In6Ga2PtO8 (Fm-3m): calculated and measured properties

Lattice constant a. Calculations give 10.02 Å with HSE and 10.03 Å with r²SCAN. Experiment gives 10.013 Å (powder, diffraction).